{"formula": "Ge2Se5", "sg": "C2/c, monoclinic", "xc": "r²SCAN+rVV10", "calculated E_g (direct) [eV]": 1.31}
{"formula": "Ag4KCsTe2Se", "sg": "C2/m, monoclinic", "xc": "HSE06 hybrid DFT", "calculated E_g (direct) [eV]": 0.78, "calculated energy gap including spin-orbit interaction [eV]": 0.71}
{"formula": "CaLi4SeI4", "sg": "P3m1, trigonal", "xc": "HSE06 hybrid DFT", "calculated E_g (direct) [eV]": 4.71, "calculated energy gap including spin-orbit interaction [eV]": 4.35}
{"formula": "Re(NH3)2O(OH)2·2H2O", "sg": "P21/c, monoclinic", "xc": "HSE06 hybrid DFT", "calculated E_g (direct) [eV]": 2.05}
{"formula": "VNa7O6", "sg": "P213, cubic", "xc": "HSE06 hybrid DFT", "calculated E_g (direct) [eV]": 3.57}
{"formula": "CrSiTe3", "sg": "R-3, rhombohedral", "xc": "HSE06 hybrid DFT", "calculated E_g (direct) [eV]": 1.28, "measured": "smallest direct gap 1.2 eV"}
{"formula": "VMg5O6", "sg": "P-3m1, trigonal", "xc": "r2SCAN meta-GGA", "calculated E_g (direct) [eV]": 2.24}
{"formula": "RuCrO4", "sg": "I41md, tetragonal", "xc": "r²SCANh", "calculated E_g (direct) [eV]": 0.75, "crystal density [g/cm³]": 5.91, "energy above the lowest-energy combination of other phases [meV per atom]": -14}